Computed values

At the DFT-PBEsol level, the Ag-Ni-Sn compound Ag$_5$NiSn$_2$ [No. 6] shows a density of states within about 0.2 eV of the Fermi level of 0.377 states/eV per atom.

At the MS2 level, beta1-PdZn shows a density of states within about 0.2 eV of the Fermi level of 0.216 states/eV per atom and a mean Fermi velocity of 10.67 10⁵ m/s.

According to DFT-PBE, the strontium hafnium antimonide SrHfSb$_6$ [No. 8] has a density of states within about 0.2 eV of the Fermi level of 0.479 states/eV per atom.

According to PBE+D3, the copper lead tin telluride Cu$_2$PbSnTe$_4$ [No. 82] (+2.4% biaxial strain parallel to (100)) has a density of states within about 0.2 eV of the Fermi level of 0.549 states/eV per atom, an energy relative to the unstrained cell of 1.500 meV/atom and a mean in-plane stress, positive in tension of 0.488 GPa.

At the DFT (r2SCAN) level, the hafnium nitride Hf$_2$N [No. 136] (uniaxial strain ε = +2% along [001]) shows a density of states within about 0.2 eV of the Fermi level of 0.414 states/eV per atom.

According to DFT-PBE, NbTi$_3$Si$_3$Ge [No. 6] (uniaxially strained by +2% along [100], zero transverse strain) has a density of states within about 0.2 eV of the Fermi level of 0.601 states/eV per atom.

In experiments on Ni2MnIn (Fm-3m), the ordered moment is 3.7 μB (for Mn, 15 K, XMCD). At the optB86b-vdW level, L21 Ni$_2$MnIn shows a density of states within about 0.2 eV of the Fermi level of 0.690 states/eV per atom, a mean Fermi velocity of 4.626 10⁵ m/s, a spin polarisation near the Fermi level of -33.81 % and a largest spin moment on one atom of 3.512 μB.

At the DFT-PBE level, the zirconium nickel silicide ZrNiSi$_2$ [No. 31] (uniaxially strained by +3% along [001], zero transverse strain) shows a density of states within about 0.2 eV of the Fermi level of 0.330 states/eV per atom, an energy relative to the unstrained cell of 8.122 meV/atom and a uniaxial stress, positive in tension of 5.423 GPa.

At the SCAN level, the W-Au-Al compound W$_2$AuAl$_5$ [No. 123] (external pressure of 15 GPa) shows a density of states within about 0.2 eV of the Fermi level of 0.152 states/eV per atom.

According to DFT-PBEsol, the tantalum vanadium sulfide TaVS$_5$ [No. 6] (external pressure of 5 GPa) has a density of states within about 0.2 eV of the Fermi level of 0.396 states/eV per atom.

According to DFT (r2SCAN), LaTiSi2 [Pmn21] (+1% biaxial strain in the (001) plane, other dimensions held) has a density of states within about 0.2 eV of the Fermi level of 0.617 states/eV per atom.

According to DFT (r2SCAN), HgZnSSe [No. 123] has a density of states within about 0.2 eV of the Fermi level of 0.258 states/eV per atom and a mean Fermi velocity of 6.301 10⁵ m/s.